Simulation summary

According to r2SCAN+rVV10, Na2CuP in Cmcm, No. 63 has a volume per atom of 19.1 Å3/atom. As measured, it has a volume of 20.05 Å³/atom (diffraction). According to hybrid DFT (HSE06), MgZn4Te5 in P3m1 has a volume per atom of 30.0 Å3/atom. According to r2SCAN+U, Li4CrCl6F in R3m, No. 160 has a volume per atom of 20.4 Å3/atom. According to r2SCAN0, Mg2SiO4 in Cmc2_1, No. 36 has a volume per atom of 8.5 Å3/atom. Measurements on Mg2SiO4 (Pnma) find a volume of 10.34 Å³/atom (diffraction). At the DFT (r2SCAN) level, Lu3Ir7B2 in R-3m shows a volume per atom of 15.3 Å3/atom. According to DFT (r2SCAN), PrMg5 in P6/mmm has a volume per atom of 25.7 Å3/atom. According to DFT (r2SCAN), KPrTe2 in R-3m has a volume per atom of 38.3 Å3/atom. Experimentally, KPrTe2 (R-3m) has a volume of 37.21 Å³/atom (diffraction). At the DFT (r2SCAN) level, TbPtIn in P-62m, No. 189 shows a volume per atom of 21.7 Å3/atom. At the DFT (r2SCAN) level, Ba3Pd4As4 in C2/m, No. 12 shows a volume per atom of 23.6 Å3/atom. According to r2SCANh, Bi2S6O21 in P-1, No. 2 has a volume per atom of 13.4 Å3/atom. According to hybrid DFT (HSE06), SnO(SO4) in C2/c has a volume per atom of 13.3 Å3/atom. According to DFT (r2SCAN), TlCuZrSe3 in Cmcm, No. 63 has a volume per atom of 24.1 Å3/atom.